Simulation summary

Mg1 O3 Sn1 [#155] by DFT-PBEsol → K_0 157 GPa
Zr2Ti2CoPt [C2/m], +1% biaxial strain in the (100) plane by DFT-PBEsol → V/N 17 Å^3/atom
Al1 P1 S4 [#23] by r2SCAN+D3(BJ) → V/N 24 Å^3/atom; vs lab value: Al1 P1 S4 (P222): volume = 23.99 Å³/atom (diffraction)
B2 CoAl by DFT-PBE → density 6.155 g/cc, mean nearest-neighbour distance 2.469 angstrom, a-axis lattice constant 2.851 angstrom, ⟨d⟩ from the Al site to its 8 NNs 2.469 angstrom; vs lab value: density = 6.1 g/cm³, a = 2.86 Å
TaTiCN [R3m] by SevenNet-0 (machine-learned potential) → V/N 11 Å^3/atom
As1 Ga6 P4 Sb1 [#8] by GFN1-xTB (tight binding) (remark: without LO-TO splitting) → top zone-centre optical mode 324 cm⁻¹
Ru3Ni [Pmmm], -1% biaxial strain in the (001) plane by MACE-MPA-0 (machine-learned potential) → E(ε) − E(0) 4.652 meV atom⁻¹, average in-plane stress (tensile positive) -5.694 GPa
Cd1 K2 Sb2 Sr1 [#26] by PET-MAD-S 1.6 (machine-learned potential) → wavenumber of the lowest-lying optical phonon at the Brillouin zone centre (negative if imaginary) 50.84 cm⁻¹